formula	symmetry	system	expt.	theory	remark	result
MgZr2Rh	P4mm	-	-	DFT (PBEsol)	-	Debye temperature from elastic wave velocities 349.4 K
trigonal NaLiBe2As2	P-3m1	-	-	HSE06 hybrid DFT	-	computed band gap 2.07 eV
AlB2-type yttrium disilicide	-	-	density 4.265 g/cm³ (hexagonal, X-ray), a = 3.83, c = 4.14 Å (diffraction)	DFT (PBEsol)	-	D_calc 4.316 g/cm³; mean nearest-neighbour (NN) spacing 2.584 Å; lattice parameter a 4.072 Å; c 3.887 Å; mean Y-site bond distance (CN = 6) 3.050 Å
tetragonal BaZrN2	P4/nmm	at 8 GPa	-	DFT (PBEsol)	doubtful	mean electronic dielectric constant ε_∞ 8.580; directionally averaged long-wavelength refractive index 2.929
HfCu2	P6/mmm	+0.75% biaxial strain in the (0001) plane	-	r2SCAN meta-GGA	-	DOS within ~0.2 eV of E_F 0.447 states/eV per atom; average v_F 4.722 10⁵ m/s; average in-plane normal stress (+ tensile, − compressive) 1.992 GPa
orthorhombic Hf3Mn2In	Cmmm	-	-	HSE06 hybrid DFT	doubtful: a missing or small moment may come from starting with too little spin, or none	lowest q = 0 optical phonon frequency ν_opt (minus sign if imaginary) 68.48 cm⁻¹
triclinic ordered Mo0.5W0.5F5	P-1	-	-	r2SCAN+rVV10	-	formation energy per atom -2.69 eV atom⁻¹
tetragonal CaCo2BP	I4mm	-	-	DFT (PBEsol)	-	lowest q = 0 optical phonon frequency ν_opt (minus sign if imaginary) 189.6 cm⁻¹; phonon-limited basal-plane resistivity at room temperature 19.00 uOhm cm; ρ_ph(300 K) along c 13.34 uOhm cm; λ 0.184; mean free path of electrons at room temperature 10.45 nm
cubic Cu3AsSe4	P-43m	-	Cu3AsSe4 (I-42m): shear modulus 25.2 GPa (298 K, ultrasound), Young's modulus 70 GPa (298 K)	PET-OMat-S (machine-learned potential)	-	Hill shear modulus 16.68 GPa; Hill-averaged Young's modulus 46.06 GPa; C11 79.79 GPa; C12 56.31 GPa; C44 21.12 GPa; Poisson's ratio (Voigt–Reuss–Hill average) 0.380
Li2AcInSe3S	Cm	-	-	r2SCAN+D3(BJ)-ATM+SOC	-	mean atomic volume 24.1 Å³/atom
cubic YSc3S4	Pm-3m	-	-	DFT (PBEsol)	-	compression modulus 107 GPa
hafnon (hafnium silicate)	-	+1% biaxial strain in the (100) plane	unstrained HfSiO4 (tetragonal, I41/amd): density 7 g/cm³ (298 K); unstrained HfSiO4 (zircon type (hafnon), I41/amd): c = 5.964 Å (synthetic)	r2SCAN meta-GGA	-	c 6.031 Å; D_calc 6.844 g/cm³; mean nearest-neighbour (NN) spacing 1.710 Å; distance from silicon to the closest atom in its first coordination shell 1.629 Å; longest Si–neighbour distance in the first coordination sphere 1.630 Å; strain along the (100) plane normal -0.499 %